Simulation summary

With DFT (r2SCAN), we obtain for Pb₂Hg₄Se₃S₃ in P1 a lowest optical phonon at the zone centre (negative if imaginary) of 14.97 cm⁻¹. With PET-OMAD-S (machine-learned potential), we obtain for RbInS2 in I-4m2 (remark: without LO-TO splitting) a highest zone-center phonon of 292 cm⁻¹. Calculations on Co₄HfGa₃ in Im-3m with DFT (r2SCAN) yield a volume of 13 Å³ per atom. With DFT-PBEsol, we obtain for YAlO₃ in Imma a mean electronic relative permittivity of 4.266 and a long-wavelength refractive index (mean over directions) of 2.065. In the lab, YAlO3 (orthorhombic distorted perovskite (Pbnm), Pnma) shows an electronic permittivity of 3.625 (single crystal, along b, 300 K, spectroscopic ellipsometry). In the lab, YAlO3 (orthorhombic, Pnma) shows a refractive index of 1.938 (single crystal, at 589 nm, birefringent). Calculations on MgZn₄Se₂Te₃ in R3m with r²SCAN+SOC yield a hole mass (harmonic mean over directions) of 0.252 m_e. With DD-r²SCANH, we obtain for CuAg3Si2Se6 in P1 (at 1 GPa) a computed band gap of 1.8 eV. Calculations on Na₂RbPS₄ in I-42m with hybrid DFT (HSE06) (remark: doubtful: it includes the strain energy of another functional's geometry) yield a formation energy of -1.0 eV per atom. Calculations on Ni₂Al₃In in Pn-3m with DFT-PBEsol yield a formation energy of -0.3 eV per atom. With hybrid DFT (HSE06), we obtain for K3ScCl6 in R-3 (+1.6% uniaxial strain along [0001]) a lowest optical phonon at the zone centre (negative if imaginary) of 53.43 cm⁻¹. With MACE-MPA-0 (machine-learned potential), we obtain for YPtGe in P6₃mc a formation energy of -1.1 eV per atom. With SevenNet-0+D3(BJ) (machine-learned potential), we obtain for Lu₃ScS₄F₄ in I4mm a formation energy of -3.0 eV per atom. Calculations on Ir₃InAl₂ in P4/mmm with hybrid DFT (HSE06) yield a formation energy of -0.9 eV per atom. Calculations on Na₃Sr₃AsSb₂ in P-62m with DFT (LDA) yield a lowest optical phonon at the zone centre (negative if imaginary) of 89.12 cm⁻¹. With rVV10, we obtain for WHfMo2S8 in P-6m2 an elastic constant C33 of 55.66 GPa, an elastic constant C44 of 9.60 GPa and a Poisson's ratio (Hill average) of 0.279. Calculations on Zr₂Sn in I4/mmm with DFT (r2SCAN) yield a formation energy of -0.5 eV per atom. With DFT-PBEsol, we obtain for In₅P₄Sb in Cm (+3% [100] uniaxial strain) an energy relative to the unstrained cell of 6.758 meV/atom and a uniaxial stress, positive in tension of 2.691 GPa.